DFT results

Within rev-vdW-DF2, SiBiSe3 (R-3) is found to have a volume of 27.9 Å³ per atom.

In the lab, unstrained TaPd3 (I4/mmm) shows a volume of 15.01 Å³/atom (diffraction). D022 TaPd3 (+3.6% axial strain in the [100] direction) was studied in EAM (force field), where its volume equals 15.8 Å³ per atom.

Within PET-OMAD-S (machine-learned potential), Sc4Pt4BiSb3 (P-43m) is found to have a volume of 21.3 Å³ per atom.

Within optB88-vdW, MgZnO2 (Pmmn) is found to have a volume of 9.8 Å³ per atom.

Ba2BiTaO6 (R-3) was studied in r²SCAN+D3(BJ)-ATM, where its volume equals 15.7 Å³ per atom.

Within BEEF-vdW, Mg3HgSe4 (R-3m) is found to have a volume of 22.3 Å³ per atom.

Within r2SCAN, GaAl5PAs5 (P3m1) is found to have a volume of 22.5 Å³ per atom.

Na2MgZnSTe2 (Cm) was studied in PET-OMAD-S (machine-learned potential), where its volume equals 26.6 Å³ per atom.

CaBiO2I (Cmcm) was studied in r2SCAN, where its volume equals 21.7 Å³ per atom.

Experimentally, unstrained TiSe (P63/mmc) has a volume of 17.06 Å³/atom (diffraction). NiAs-type TiSe (P6_3/mmc) (ε_biax = -2% in the (11-20) plane) was studied in HISS, where its volume equals 16.3 Å³ per atom.

Mg2PbSiAs4 (I-4) was studied in LAK, where its volume equals 27.1 Å³ per atom.

Within SevenNet-0 (machine-learned potential), FeCo4Mn (P6/mmm) is found to have a volume of 11.1 Å³ per atom.

Within r2SCAN, LaLuNSeF (C2/m) is found to have a volume of 20.4 Å³ per atom.

Hf2RuZn (P4/mmm) was studied in LDA, where its volume equals 16.5 Å³ per atom.

Fr6Se2IBr (P-6m2) was studied in MS-PBEl, where its volume equals 65.4 Å³ per atom.

WPtAl (P4/nmm) was studied in LDA, where its volume equals 14.9 Å³ per atom.